rhombohedral RuCr$_3$Ta$_2$ (#166); PBEsol; average volume per atom: 13.9 Å³/atom
monoclinic Si$_3$Ge$_4$ (#12), at 2 GPa; PBEsol; average volume per atom: 21.1 Å³/atom
cubic Mo$_2$Ti (#227); EAM (force field); average volume per atom: 17.6 Å³/atom
orthorhombic Bi$_2$Tl$_2$Ca (#63); HSE06; average volume per atom: 31.3 Å³/atom
monoclinic PtPd$_4$Mn (#12), +1% biaxial strain in the (001) plane; PBEsol; average volume per atom: 14.6 Å³/atom
rhombohedral AlIn$_6$As$_6$Sb (#160); SOGGA; average volume per atom: 28.0 Å³/atom
orthorhombic Ba$_3$GeAlSn$_2$ (#44), -3% uniaxial strain along [100]; HSE06; average volume per atom: 34.4 Å³/atom
Ag3BiSe4 (C2/m); PET-OMAD-S (machine-learned potential); average volume per atom: 22.2 Å³/atom
monoclinic TaCaBa$_2$O$_6$ (#12); PBEsol; average volume per atom: 15.1 Å³/atom
orthorhombic AlZn$_2$CuTe$_4$ (#42); HSE06; average volume per atom: 28.4 Å³/atom
C14H8Se2 (P21/c), -1% biaxial strain in the (100) plane; PET-OMAD-S+D3(BJ) (machine-learned potential); average volume per atom: 10.7 Å³/atom [experiment: unstrained C14H8Se2 (P21/c): volume = 12.07 Å³/atom (298 K, diffraction)]
Y3PbC (Pm-3m), -0.8% biaxial strain in the (110) plane; PBEsol; average volume per atom: 22.6 Å³/atom